* LaNi₂PN (space group Cmcm): DFT-PBEsol (remark: without LO-TO splitting) top zone-centre optical mode 522 cm^-1
* Hf₄C (space group Pm3̄m): MS-PBEl formation energy per atom -0.27 eV atom⁻¹
* TiTa (space group Imma): LAK average volume per atom 18.5 Å³ per atom
* LaFe₂C₂ (space group I4/mmm), (001) biaxial strain, ε = +3%: hybrid DFT (HSE06) N(E) within ~0.2 eV of E_F 0.293 states/eV per atom, energy relative to the unstrained structure 28.37 meV per atom, average of the two in-plane principal stresses (tension taken as positive) 12.42 GPa
* Sc₂GeTe (space group R3̄m): DFT-PBEsol K_0 74 GPa
* Ba₂TiPbO₆ (space group Fm3̄m): DFT-PBEsol total (electronic + ionic) dielectric constant 49.5
* ScCu₂ (space group P6/mmm), keeping the ScZn₂ lattice: DFT (LDA) N(E) within ~0.2 eV of E_F 0.739 states/eV per atom, mean Fermi speed 4.430 10⁵ m/s
* TaWV₂S₈ (space group Pmm2), (010) biaxial strain, ε = +2.4%: PBEsol+DMFT largest long-lived d-shell local moment in the paramagnetic state 0.924 μ_B, largest instantaneous d-shell moment m_inst 1.960 μ_B, mass enhancement m*/m 1.656
* sudovikovite (PtSe₂), under +0.75% shear between [112̄0] and [0001]: HSE06+D3(BJ) (remark: doubtful: it relaxed to a cell whose proportions differ from the given one's by over 8%) lowest q = 0 optical phonon frequency ν_opt (minus sign if imaginary) 188.1 cm^-1
* RbZnAuS₂ (space group Cmme): DFT-PBEsol hole effective mass m_h* harmonically averaged over directions 0.348 m0, polycrystalline shear modulus in the Voigt-Reuss-Hill approximation 8.48 GPa, isotropic Young's modulus in the Voigt–Reuss–Hill (VRH) scheme 22.88 GPa, ν_H 0.349, longitudinal acoustic velocity (polycrystalline average) 2.557 km/s
* BaTiO3 (space group R-3): hybrid DFT (HSE06) average volume per atom 14.3 Å³ per atom [lab value: BaTiO3 (R3m): volume 12.84 Å³/atom (diffraction)]
* Zr₃Ti₃MnCo₂Pd₃ (space group Cmm2): AM05 N(E) within ~0.4 eV of E_F 0.920 states/eV per atom
* GdGa₃O₆ (space group R3), [0001] axis strained uniaxially by +1.2%: DFT (r2SCAN) average volume per atom 10.8 Å³ per atom
* rock-salt InSe: hybrid DFT (HSE06) calculated band gap E_g 0.00 eV [lab value: InSe (phase not stated): band gap 1.3 eV (300 K)]
* Al2AsSb (space group P3m1): PBEsol+D3 calculated band gap E_g 0.33 eV
* ordered Si₀.₅Ge₀.₅ (space group Iba2): DFT (LDA) average volume per atom 19.2 Å³ per atom